TaCl2I2 (space group Immm), shear strain of +4.5% between the [010] and [100] directions | r²SCAN+D3(BJ) | total energy per atom referenced to zero strain 1.455 meV atom⁻¹ | τ 0.335 GPa
ZrTaCN (space group P3m1) | PBEsol | electronic DOS in a window of about ±0.2 eV centered on the Fermi energy 0.219 states/eV per atom | average Fermi velocity 5.363 10⁵ m/s
Li9Ge4 (space group P63/mmc) | PBE | enthalpy of formation -0.35 eV per atom
ZrSn2N4 (space group R3m) | rev-vdW-DF2 (remark: doubtful: it includes the strain energy of another functional's geometry) | enthalpy of formation -0.33 eV per atom
Au3Ag3In2Sn (space group P3m1) | vdW-DF-cx | enthalpy of formation 0.08 eV per atom
alpha-anhydrous magnesium sulfate, uniaxially strained by +1.6% along [010] | PBEsol | maximum distance from O to its first-shell neighbors 1.507 Å | average lateral strain -0.286 %
cadmium tin diarsenide (space group R-3m) | r²SCAN+D3(BJ) | longitudinal wave velocity of the polycrystalline aggregate 4.097 km/s | speed of sound (shear waves, polycrystal) 2.126 km/s | elastic-constant Debye temperature TD 251.4 K; vs measured: CdSnAs2 (I-42d): transverse speed of sound = 2.06 km/s; CdSnAs2 (chalcopyrite, I-42d): Debye temperature = 228 K (ceramic, calorimetric, heat capacity)
ordered Sc0.75In0.25N (space group Cmmm), under biaxial strain of +1.2% in the (001) plane | LDA | atomic volume 11.5 Å³/atom
NbGe2Sb (space group R3m) | PET-OMat-S (machine-learned potential) (remark: doubtful: it relaxed to a cell whose proportions differ from the given one's by over 8%) | compression modulus 65 GPa
YInAlN3 (space group P3m1) | PET-OMat-S (machine-learned potential) | lowest q = 0 optical phonon frequency ν_opt (minus sign if imaginary) 103.5 cm⁻¹
CuAu-ordered GaP0.5As0.5 (space group P-4m2) | PET-OMAD-S+D3(BJ) (machine-learned potential) | GH 39.76 GPa | modulus of elasticity (Hill average) 101.5 GPa | elastic modulus C11 137.7 GPa | elastic modulus C12 30.05 GPa | elastic modulus C13 57.98 GPa | elastic modulus C33 111.3 GPa
CdCo2O3 (space group C2/m), under biaxial strain of -1% in the (001) plane | PET-OMat-S (machine-learned potential) (remark: doubtful) | total energy per atom referenced to zero strain 1.705 meV atom⁻¹ | average in-plane stress (σxx + σyy)/2 (tensile > 0) -2.395 GPa
nickel monosilicide (space group Pmmn), uniaxially strained by -1.5% along [100] | LDA | atomic volume 10.9 Å³/atom; vs measured: unstrained NiSi (Pnma): volume = 12.15 Å³/atom (diffraction)
FeCuB8 (space group C2/m) | revPBE | electronic DOS in a window of about ±0.2 eV centered on the Fermi energy 0.209 states/eV per atom
EuNi2GaSi (space group I4mm) | PET-OMat-S (machine-learned potential) | lowest q = 0 optical phonon frequency ν_opt (minus sign if imaginary) 101.3 cm⁻¹
BiCoO2S (space group Pmm2) | rev-vdW-DF2 (remark: not the ground state) | lattice parameter a 3.559 Å | lattice parameter b 4.243 Å | c-axis length 4.925 Å | D_calc 7.410 g/cm3 | mean nearest-neighbor separation 2.052 Å